Calculated properties

crystal & space group & case & experiment & functional & computed band gap [eV] \\
\hline
WC & - & (11-20) slab, thickness ~9 Å, P replacing the outermost C atoms & - & PBE & 0.0 \\
Sb2Te3 & R-3m & sheet, 1 layer & bulk Sb2Te3 (rhombohedral tetradymite-type, R-3m): band gap 0.26 eV (4.2 K, tunnelling spectroscopy) & PBEsol+D3(BJ) & 0.8 \\
BN & P-6m2 & sheet, 4 layers & BN (P-6m2): optical gap 5.83 eV (film, 1 layer, UV-vis absorption) & PBE & 4.3 \\
SnGeS4 & I41/a & sheet, 2 layers & - & HSE06@PBE & 2.2 \\
zincblende AlAs & #216 & - & band gap 2.16 eV (298 K) & GW (G0W0 from PBE) & 2.0 \\
CuPt-ordered Ga2PAs & - & - & GaP0.5As0.5 (alloy, F-43m): band gap 2.05 eV & TPSS & 1.1 \\
Cu6AlSn & #25 & - & - & r2SCAN+rVV10 & 0.0 \\
FeRh & - & (110) slab, thickness ~10 Å, Mn replacing the outermost Fe atoms & - & PBE & 0.0 \\
Cu2PdSn & P21/m & (010) surface, 4.4 Å film & - & PBEsol & 0.0 \\
Hf5CN4 & #87 & (110) slab, 20.4 Å slab & - & vdW-DF-cx & 0.0 \\
TiSnSi2O8 & Pm & - & - & HSE06 & 3.2 \\
TiSn3O8 & #148 & - & - & HSE06 & 3.6 \\
ZnBi & #61 & (001) slab, 8.3 Å slab & - & PBE & 0.2 \\
Ga4P3As & #38 & - & GaP0.75As0.25 (alloy, F-43m): band gap 2.12 eV (300 K, indirect, single-crystal epitaxial film, optical measurement) & HSE03 & 1.9 \\
Pb2SSe & P3m1 & (11-20) surface, 8.4 Å film & bulk PbS0.5Se0.5 (alloy, Fm-3m): band gap 0.33 eV (300 K) & TPSS & 0.9 \\
wurtzite InP & #186 & - & InP (P63mc): band gap 1.42 eV (nanostructure, 300 K, photoluminescence) & HSE03 & 1.1 \\
CdZnTe2 & #156 & (11-20) slab, 9.0 Å slab & - & HSE06 & 2.5 \\
AlPO4 & #82 & - & AlPO4 (phase not stated): optical gap 8.1 eV & HSE06@PBE & 7.6 \\
cubic perovskite CsMgF3 & - & - & - & HSEsol & 9.0 \\
ilmenite NaNbO3 & - & (10-11) slab, 17.7 Å slab & bulk NaNbO3 (Pbcm): band gap 3.4 eV (approximate typical value) & HSE06@PBE & 5.8 \\
wurtzite ZnO & P63mc & - & band gap 3.37 eV (powder, 10 K, photoluminescence) & PW91 & 0.9 \\
AlB2-type LuB2 & - & (11-20) slab, 9.6 Å slab & - & PBEsol & 0.0 \\
Fe6AlAsN2 & #121 & (100) slab, 7.8 Å slab & - & PBE & 0.0 \\
Bi4S4Br3Cl & #6 & - & - & PBE+D3(BJ) & 1.9 \\